DFT results

OsP4 (P-1), no spin
functional: r2SCAN
average volume per atom: 15.7 Å3/atom

BaLu3O4N (Cmc21)
functional: PBE
ρ_calc: 9.09 g/cm^3
signed distance to the hull of all other phases (positive above): 43 meV/atom
cohesive energy: 6.45 eV atom⁻¹

I-Cu2MoS4 (I-42m)
functional: r²SCAN+rVV10
ρ_calc: 4.02 g/cm^3
signed distance to the hull of all other phases (positive above): 68 meV/atom
cohesive energy: 4.32 eV atom⁻¹

SrLuCuCoO5 (P4mm)
functional: r2SCAN
ρ_calc: 7.18 g/cm^3
cohesive energy: 5.49 eV atom⁻¹

KFeTe2 (C2/m)
functional: r2SCAN
maximum atomic magnetic moment μ_max: 3.33 μ_B
magnetization: 0.00 T
energy by which FM order is favored over the best competing order: -360.1 meV per magnetic atom

Al7Se10 (R32)
functional: HSE06
theoretical band-gap energy: 2.97 eV

BaZnO2 (Pnma)
functional: r²SCANh
net magnetic moment μ: 0.00 μB/atom

Nd2ScSi2 (P4/mbm)
functional: PBE
formation energy per atom: -0.71 eV atom⁻¹

SrTl (Pm-3m)
functional: r2SCAN
ρ_calc: 7.22 g/cm^3
cohesive energy: 2.46 eV atom⁻¹
DOS at EF: 0.522 per eV per atom

RbLiO (Pnma)
functional: r2SCAN
average volume per atom: 16.9 Å3/atom
measured: volume 17.11 Å³/atom (diffraction)

TcCl3 (P-62m)
functional: r²SCAN+rVV10
theoretical band-gap energy: 0.32 eV

NbCoGe (Pnma)
functional: r2SCAN
B0: 217 GPa

Na2CrMoN4 (I-4)
functional: r²SCAN+rVV10
net magnetic moment μ: 0.00 μB/atom

TlLuYF7 (Cmcm)
functional: r2SCAN
formation energy per atom: -3.92 eV atom⁻¹

Be2OF2 (Cmc21)
functional: r2SCAN
average volume per atom: 8.8 Å3/atom

PtBr4 (P2/c)
functional: r²SCAN+D4
net magnetic moment μ: 0.00 μB/atom

NaCrVO4 (Imma)
functional: r2SCAN
net magnetic moment μ: 0.29 μB/atom

CsKSn2 (P42/n)
functional: r2SCAN
ρ_calc: 3.37 g/cm^3
signed distance to the hull of all other phases (positive above): 196 meV/atom
cohesive energy: 2.21 eV atom⁻¹

AgCoS2 (R-3m), gap: own, wavelength: 2000, thickness: 500
functional: r²SCAN+rVV10
theoretical blueshift of the optical absorption onset from the electronic band gap: 0.63 eV
theoretical Kane energy at the minimum direct band gap: 0.50 eV
variation of the optical absorption onset with polarisation: 0.01 eV
α(2000 nm): 0.00 per μm
theoretical maximum solar cell efficiency for a film 500 nm thick: 10.9 %

Cs2TiS3 (Cmcm)
functional: r²SCANh
average volume per atom: 31.4 Å3/atom

CrOsO4 (P2/c)
functional: r²SCAN+U
ρ_calc: 8.25 g/cm^3
signed distance to the hull of all other phases (positive above): 16 meV/atom

Ni2ScRuO6 (R3)
functional: r²SCAN+U
formation energy per atom: -1.88 eV atom⁻¹

CuFeS2 (I-42d)
functional: r2SCAN
average volume per atom: 18.0 Å3/atom
measured: volume 18.22 Å³/atom (diffraction)

TlCr2O4 (Fd-3m)
functional: r²SCAN+U
average volume per atom: 12.3 Å3/atom